DFT results

| Formula | Symmetry | observed | Method | Remark | Formation energy from the elements [eV/atom] |
|---|---|---|---|---|---|
| CsCuO2 | Cmcm | - | LDA | - | -1.26 |
| ZrSi$_{4}$C$_{3}$Ge$_{2}$ | P3m1 | - | vdW-DF-cx | doubtful: it includes the strain energy of another functional's geometry | 0.04 |
| SiGe | P6$_{3}$/mmc | - | r²SCAN | - | 0.46 |
| TaNbAl6 | P-6m2 | - | PET-MAD-S 1.6 (machine-learned potential) | - | -0.24 |
| GaAlP$_{2}$ | Pmn2$_{1}$ | - | GGA-PBE | - | -0.53 |
| CoNi3Ge2Si2 | Pm | - | AM05 | - | -0.45 |
| Gd$_{2}$NiIn$_{10}$ | I4/mmm | - | PBE+U | - | -0.12 |
| Ga$_{2}$AlAs$_{2}$Sb | P3m1 | - | GGA-PBEsol | - | -0.26 |
| Ba$_{2}$SrZr$_{3}$O$_{9}$ | Cmmm | - | PW91 | doubtful: it includes the strain energy of another functional's geometry | -3.34 |
| CoPd$_{3}$Ge$_{2}$Si$_{2}$ | Pm | - | SCAN | doubtful: it includes the strain energy of another functional's geometry | -0.49 |
| cubic niobium-tin | - | NbSn0.3333 (alloy, Pm-3n): formation enthalpy = -21.59 kJ/mol, or -0.1678 eV/atom (298 K, Knudsen effusion mass spectrometry at high temperature) | r²SCAN | - | -0.22 |
| Sr$_{3}$Ti$_{2}$ZrO$_{9}$ | P4/mmm | - | GGA-PBE | - | -3.16 |
| Ge2ZrSiO6 | Amm2 | - | r²SCAN | - | -2.32 |
| CSi$_{13}$ | R3 | - | PET-OMAD-S (machine-learned potential) | - | 0.04 |
| PbAl$_{2}$ZrO$_{6}$ | P4/mmm | - | GGA-PBEsol | - | -2.60 |
| In$_{2}$GaAl$_{2}$P$_{5}$ | R3m | - | GGA-PBE | doubtful: it includes the strain energy of another functional's geometry | -0.39 |